Calculated properties

At the DFT (PBE) level, CoNiSi4 (R-3m, no. 166) shows an a of 3.805 Å, a c of 18.65 Å, a volumetric mass density of 4.898 g/cm3, an average nearest-neighbour interatomic distance of 2.311 Å and a shortest interatomic distance d_min of 2.295 Å.
At the PBE+D3(BJ) level, SnZnSeTe (R3m) shows an a of 4.185 Å and a c of 23.61 Å.
According to r2SCAN meta-GGA, a Zr_Y center in AlYO3 (R32, no. 155) (1/8 substitution) has an a of 5.338 Å, a c of 13.70 Å, an average distance from the dopant site to its 6 nearest neighbors of 2.178 Å and a relative change in volume per atom of -0.780 %.
According to PBE+D3(BJ), ZrSeTe (P3m1) has an a of 3.801 Å, a c of 6.345 Å, a volumetric mass density of 6.230 g/cm3, an average nearest-neighbour interatomic distance of 2.750 Å and an average spacing between adjacent layers of 6.345 Å.
According to DFT (PBEsol), Nb2TaK3O9 (Amm2, no. 38) has an a of 3.974 Å, a b of 16.99 Å and a c of 5.673 Å.
According to r2SCAN meta-GGA, a C_Si center (next to 2 Ni, 4 Pd and 4 Si) in NiPdSi2 (Pmm2, no. 25) (dopant: C, 6.25%) has an a of 3.199 Å, a b of 3.197 Å, a c of 4.971 Å, an average distance from the dopant site to its 10 nearest neighbors of 2.550 Å and a relative change in volume per atom of -1.010 %.
According to DFT (PBEsol), cotunnite (PbCl2) (Pnma) has an a of 7.546 Å, a b of 4.487 Å and a c of 9.075 Å. In the lab, it shows a = 7.608, b = 4.525, c = 9.03 Å (on the paper's own axes).
At the PBE+D3(BJ) level, TiZrS4 (P-3m1, no. 164) shows an a of 3.509 Å and a c of 11.22 Å.
At the DFT (PBE) level, TiSiC2 (P63mc, no. 186) shows an a of 3.192 Å and a c of 10.73 Å.
At the PBE+D3(BJ) level, a Se_S center (site 1 of 3) in WNbS3Te (P3m1, no. 156) (1/12 substitution) shows an a of 3.256 Å, a c of 12.71 Å, an average distance from the dopant site to its 3 nearest neighbors of 2.572 Å and a relative change in volume per atom of 1.650 %.
At the rev-vdW-DF2 level, a Mn_Ti center (site 1 of 2) in MoTaTi2Se8 (Pmm2, no. 25) (1/4 substitution) shows an a of 3.410 Å, a b of 12.67 Å, a c of 5.911 Å, an average distance from the dopant site to its 6 nearest neighbors of 2.499 Å and a relative change in volume per atom of -1.377 %.
At the DFT (PBE) level, a La_Sr center in ZrHfSr2O6 (I4/m, no. 87) (1/8 substitution) shows an a of 5.793 Å, a c of 8.375 Å, an average distance from the dopant site to its 8 nearest neighbors of 2.661 Å and a relative change in volume per atom of -0.007 %.